EuZr$_4$S$_5$ (space group #187) / DFT (r2SCAN) (remark: the magnetic order is undecided) / net magnetic moment μ 0.71 μB/atom
Rb$_2$MnCl$_5$ (space group #123) / r²SCAN+U / density ρ 2.71 g/cm^3 / E$_{hull}$ (compound itself excluded from the hull) 4 meV per atom
Rb$_2$NiFeO$_4$ (space group #82) / r²SCAN+U / average volume per atom 16.5 Å³ per atom
LiV$_3$O$_4$ (space group #4) / r²SCAN+U / theoretical band gap E$_g$ 0.44 eV
orthorhombic CaHfO$_3$ (space group #62) / hybrid DFT (HSE06) / theoretical band gap E$_g$ 6.16 eV
WRu$_3$Ga$_2$ (space group #129) / DFT (r2SCAN) / density ρ 12.43 g/cm^3 / E$_{hull}$ (compound itself excluded from the hull) -21 meV per atom / cohesive energy of the solid 5.74 eV per atom / D(E$_F$) 0.182 per eV per atom
Cs$_4$MgCdSe$_4$ (space group #23) / hybrid DFT (HSE06) / theoretical smallest direct gap 3.34 eV
TiV(BO3)2 (space group R-3) / hybrid DFT (HSE06) / formation energy -2.72 eV per atom
CsCrBr$_3$ (space group #15) / r²SCAN+U / maximum atomic magnetic moment μ$_{max}$ 3.57 μ_B / volume magnetization μ$_{0M}$ 0.00 T / energy advantage of parallel spin alignment over the best alternative arrangement -23 meV per magnetic atom
Cr$_5$ReB$_3$ (space group #46) / DFT (r2SCAN) / net magnetic moment μ 0.03 μB/atom
Bi$_2$NBr$_2$F (space group #6) / r²SCAN+rVV10 / formation energy -0.81 eV per atom
I$_2$O$_5$ (space group #4) / r²SCAN+D4 / average volume per atom 16.4 Å³ per atom
CsRbSn$_2$I$_6$ (space group #225) / HSEsol / theoretical smallest direct gap 0.46 eV / density ρ 4.33 g/cm^3 / E$_{hull}$ (compound itself excluded from the hull) 27 meV per atom; vs experiment: Cs0.5Rb0.5SnI3 (alloy, Pnma): band gap = 1.5 eV (film, photoluminescence peak)
RbBe2F5 (space group P31m) / hybrid DFT (HSE06) / theoretical smallest direct gap 9.26 eV
Cs$_2$LiSbS$_4$ (space group #121) / r²SCAN+rVV10 / average volume per atom 29.7 Å³ per atom
EuSO$_4$ (space group #14) / DFT (r2SCAN) (remark: the magnetic order is undecided) / net magnetic moment μ 1.17 μB/atom
Cd$_2$P$_3$Cl (space group #15) / hybrid DFT (HSE06) / theoretical band gap E$_g$ 1.91 eV; vs experiment: band gap = 1.87 eV (powder)
cubic Ag2O (space group Pn-3m) / DFT (r2SCAN) / density ρ 7.15 g/cm^3 / E$_{hull}$ (compound itself excluded from the hull) -10 meV per atom / cohesive energy of the solid 3.01 eV per atom; vs experiment: density = 7.1 g/cm³ (293 to 298 K), cohesive energy = 2.92 eV per atom (heats of formation)
Ba$_4$Zn$_2$Fe$_2$O$_9$ (space group #5), transition: Néel / r²SCAN fit to orders, Monte Carlo / Néel temperature T$_N$ from a fit to the energies of magnetic orderings 235 K
Yb$_3$Si$_5$ (space group #189) / DFT (r2SCAN) / average volume per atom 19.8 Å³ per atom
BaNi$_2$F$_7$ (space group #166) / r²SCAN+U (remark: the magnetic order is undecided) / net magnetic moment μ 0.30 μB/atom
ThMn2P2 (space group P21/m) / DFT (r2SCAN) / theoretical band gap E$_g$ 0.00 eV
BaMnF$_4$ (space group #36) / r²SCAN+U / net magnetic moment μ 0.00 μB/atom
SrGe$_2$Br$_6$ (space group #146) / vdW-DF-cx / E$_{exf}$ 19.1 meV Å⁻²
BaCu$_2$F$_7$ (space group #74) / DFT (r2SCAN) / formation energy -2.49 eV per atom
Hg$_5$Te$_2$Br$_{12}$ (space group #1) / r²SCAN+rVV10 / density ρ 5.85 g/cm^3 / cohesive energy of the solid 1.85 eV per atom
CsMg$_4$P$_3$ (space group #123) / DFT (r2SCAN) / electronic contribution to the dielectric constant from r2SCAN 5.88
VCo2IrH (space group P42/mmc) / DFT (r2SCAN) / anisotropy field μ0H_A (self-consistent r2SCAN) 17.5 T / self-consistent r2SCAN magnetic hardness parameter 6.51 / self-consistent r2SCAN energy-product limit 8 kJ/m³ / magnetization μ_0M (r2SCAN) 0.21 T
Cs2TiO3 (space group Cmcm) / hybrid DFT (HSE06) / theoretical smallest direct gap 5.18 eV / density ρ 4.24 g/cm^3 / E$_{hull}$ (compound itself excluded from the hull) 7 meV per atom
neighborite (NaMgF$_3$) / diffusion Monte Carlo on cohesion (with LDA's fixed nodes, against r²SCAN) / ΔE$_{coh}$ (DMC − DFT) 0.02 eV per atom
CrVCl$_4$ (space group #15), transition: Néel / r²SCAN+U+rVV10 fit to orders, Monte Carlo / Néel temperature T$_N$ from a fit to the energies of magnetic orderings 116 K
Tl$_2$HgO$_2$ (space group #12) / hybrid DFT (HSE06) / theoretical band gap E$_g$ 1.72 eV